First-principles data

Compound  Symmetry  Case  expt.  Method  Result
NbZrCN  P4/mmm  pressurized to 16 GPa  -  WC  DOS at the Fermi level 0.329 states/eV per atom; mean Fermi speed 8.291 10⁵ m/s
KAu₄In₆  P6̄m2  -  -  PET-OMAD-S (machine-learned potential)  E_f -0.28 eV per atom
Fe₂Ni  I4/mmm  pressurized to 4.5 GPa  -  DFT-PBE  lattice constant a 2.472 Å; cell length c 11.04 Å; mass density 8.389 g/cc; mean nearest-neighbour (NN) spacing 2.472 Å; minimum first-shell distance around Ni 2.472 Å; longest Ni–neighbour distance in the first coordination sphere 2.507 Å
ZrSn3S8  R-3m  -  -  AM05  directionally averaged hole effective mass (harmonic mean) 0.925 m0
TiVO₄  I4̄m2  +3.6% equibiaxial strain in (001)  -  DFT-PBE  volume per atom 11.6 Å³ per atom
Sr₂AlNbO₆  P4/mmm  -3% equibiaxial strain in (100)  -  DFT (LDA)  average electron effective mass 0.38 m0
GaPO₄  I4̄  -  GaPO4 (P3121): band gap = 7.1 eV  HSE06@PBE  calculated band gap 6.75 eV
cubic LaAlO₃  Pm3̄m  -  La2Al2O6 (R-3c): formation enthalpy = -3588 kJ/mol, or -3.7185 eV/atom (298 K)  DFT-PBE  E_f -3.31 eV per atom